{"compound": "Ag2GaScS4", "space_group": "I-4, no. 82", "method": "DFT (LDA)", "effective mass of electrons [m_0]": 0.86}
{"compound": "CaScSb", "space_group": "P4/nmm", "method": "OFR2", "E_f [eV per atom]": -0.9}
{"compound": "GdScO2", "space_group": "R-3m", "method": "DFT (r2SCAN)", "average volume per atom [Å3/atom]": 17}
{"compound": "MgZrIrTl", "space_group": "F-43m", "method": "evGW0@r2SCAN", "calculated electronic band gap [eV]": 1.0}
{"compound": "Fe2NiGa", "space_group": "F-43m, no. 216", "system": "at the lattice parameters of Fe2NiSi", "method": "hybrid DFT (HSE06)", "magnetic moment [Bohr magnetons per atom]": 1.4, "observed": "unstrained Fe2NiGa (inverse Heusler, Hg2CuTi type, F-43m): saturation moment per atom = 1.222 μB (SQUID magnetometry)"}
{"compound": "LaNiO3", "space_group": "Imma, no. 74", "system": "under +2.25% shear between [010] and [001]", "method": "hybrid DFT (HSE06)", "density of electronic states g(E) within roughly 0.2 eV on either side of the Fermi level [states/eV per atom]": 0.176, "ΔE vs. the undeformed cell [meV per atom]": 1.667, "shear stress [GPa]": 2.150}
{"compound": "nickel(II) telluride", "space_group": "R-3m, no. 166", "system": "[1-100] axis strained uniaxially by +2%", "method": "PBEsol+DMFT", "calculated electronic band gap [eV]": 0.0}
{"compound": "Ta2NbRu2Cu", "space_group": "P4mm, no. 99", "method": "DFT (r2SCAN)", "remark": "doubtful", "c-axis Drude plasma frequency [eV]": 2.349}
{"compound": "Sr2TiAlO6", "space_group": "Fm-3m", "system": "on the lattice of Sr2ZrAlO6", "method": "DFT (r2SCAN)", "mean nearest-neighbour distance [Å]": 2.136, "mean bond length between the Ti site and its 6 nearest neighbours [Å]": 2.001}
{"compound": "CaGa2SiN4", "space_group": "I-42m, no. 121", "method": "DFT (r2SCAN)", "average volume per atom [Å3/atom]": 12}
{"compound": "Cr5W", "space_group": "C2/m, no. 12", "method": "DFT (PBEsol)", "lowest zone-center optical phonon frequency (negative if imaginary) [cm^-1]": 159.0}
{"compound": "BaSrBi2O2S3", "space_group": "Cm", "method": "DFT (PBEsol)", "average volume per atom [Å3/atom]": 23}
{"compound": "YNbSe4", "space_group": "I4_1/a, no. 88", "method": "TM", "effective mass of electrons [m_0]": 1.10}
{"compound": "Nb3Ru", "space_group": "P4/mmm", "method": "DFT (r2SCAN)", "room-temperature resistivity [μΩ-cm]": 9}
{"compound": "MgCrO4", "space_group": "P21/c", "method": "r2SCAN+rVV10", "effective mass of electrons [m_0]": 4.15}
{"compound": "CoIn", "space_group": "Pm-3m, no. 221", "method": "DFT (r2SCAN)", "magnetic moment [Bohr magnetons per atom]": 0.4}